With PBEsol+SOC, we obtain for HfTaCN in R3m, rhombohedral a theoretical band gap of 0.0 eV. With DFT-PBEsol, we obtain for CaCu5-type YCo₅ (under uniaxial strain of -1.5% in the [0001] direction) a theoretical band gap of 0.0 eV. With rev-vdW-DF2, we obtain for GeSb₄S₄ in P3̄m1, trigonal a theoretical band gap of 0.0 eV. With rVV10, we obtain for α-SnS in Pnma a theoretical band gap of 1.0 eV. In experiments on SnS (Pnma), the band gap is 1.08 eV (300 K, optical absorption). With DFT-PBEsol, we obtain for Cs₂NaLaCl₆ in P4/mmm, tetragonal (at 8 gigapascals) a theoretical band gap of 3.8 eV. With DFT-HSE06, we obtain for a sheet of Mg2Cd2I5Cl3 (+2% biaxial strain in its plane) a theoretical band gap of 3.3 eV. Calculations on PbSiGe₂ in P3m1, trigonal (+3% isotropic strain within the (0001) plane) with DFT-r2SCAN yield a theoretical band gap of 0.0 eV. Calculations on wurtzite GaN in P63mc (+1% uniaxial strain along [0001]) with HSE06@PBE yield a theoretical band gap of 3.1 eV. Experimentally, unstrained GaN (wurtzite, P63mc) has a band gap of 3.51 eV (2 K). With r²SCANh, we obtain for Cs₂Cu₂TiSe₄ in P4₂/mcm, tetragonal (at 1.5 gigapascals) a theoretical band gap of 2.1 eV. With rSCAN, we obtain for Au₂HgPb in P6̄m2, hexagonal (at 0.5 gigapascals) a theoretical band gap of 0.0 eV. Calculations on In₂GeSiO₇ in Cm, monoclinic with PBE0@PBE yield a theoretical band gap of 5.0 eV. With GFN1-xTB (tight binding), we obtain for anatase (TiO₂) (at 12 gigapascals) a theoretical band gap of 1.6 eV. In experiments on TiO2 (anatase, I41/amd) at ambient pressure, the band gap is 3.2 eV (bulk). Calculations on V3PtZn8 in P4/mmm with DFT-PBE (remark: not the ground state; doubtful) yield a theoretical band gap of 0.0 eV. With GW (G0W0 from PBE), we obtain for ordered Sn₀.₂Si₀.₈C in P3m1, trigonal a theoretical band gap of 1.3 eV. With DFT-r2SCAN, we obtain for LuPtSn in P6̄2m, hexagonal (under biaxial strain of +3% in the (0001) plane, other dimensions fixed) a theoretical band gap of 0.0 eV. Calculations on Al3PAs2 in Imm2 (on the lattice of Ga3PAs2) with DFT-PBE yield a theoretical band gap of 1.5 eV.